We ran r2SCAN with spin–orbit coupling on aluminum orthoniobate (space group F4̄3m, #216) and found that its bandgap (r2SCAN, SOC included) is 5.47 eV.
We ran r2SCAN with spin–orbit coupling on chalcopyrite magnesium silicon diphosphide (space group I4̄2d, #122) and found that its bandgap (r2SCAN, SOC included) is 1.62 eV. Measurements on it find a band gap of 2.34 eV (chalcopyrite, UV-vis-NIR transmittance).
When ZnInGaSe₄ (space group I4̄, #82) is calculated with r2SCAN with spin–orbit coupling, the bandgap (r2SCAN, SOC included) is 1.62 eV.
When InAsS₃ (space group Cmc2₁, #36) is calculated with r2SCAN with spin–orbit coupling, the bandgap (r2SCAN, SOC included) is 1.12 eV.
We ran r2SCAN with spin–orbit coupling on LiScPdGe (space group F4̄3m, #216) and found that its bandgap (r2SCAN, SOC included) is 0.68 eV.
When C₁₄H₁₅NO₂S (space group P1̄, #2) is calculated with r2SCAN with spin–orbit coupling, the bandgap (r2SCAN, SOC included) is 3.40 eV.
We ran r2SCAN with spin–orbit coupling on Cs₂Sn(IO₃)₆ (space group R3̄, #148) and found that its bandgap (r2SCAN, SOC included) is 3.69 eV.
We ran r2SCAN with spin–orbit coupling on ZnTa4S8 (space group F-43m) and found that its bandgap (r2SCAN, SOC included) is 0.27 eV.
We ran r2SCAN with spin–orbit coupling on Sr₂ZrGeS₅ (space group Cmc2₁, #36) and found that its bandgap (r2SCAN, SOC included) is 0.43 eV.
We ran r2SCAN with spin–orbit coupling on HgIn₄Br₄ (space group C2/m, #12) and found that its bandgap (r2SCAN, SOC included) is 1.31 eV.
We ran r2SCAN with spin–orbit coupling on Cs₂KGaAs₂ (space group Ibam, #72) and found that its bandgap (r2SCAN, SOC included) is 1.18 eV.
We ran r2SCAN with spin–orbit coupling on AgZnF5 (space group C2/c) and found that its bandgap (r2SCAN, SOC included) is 0.24 eV.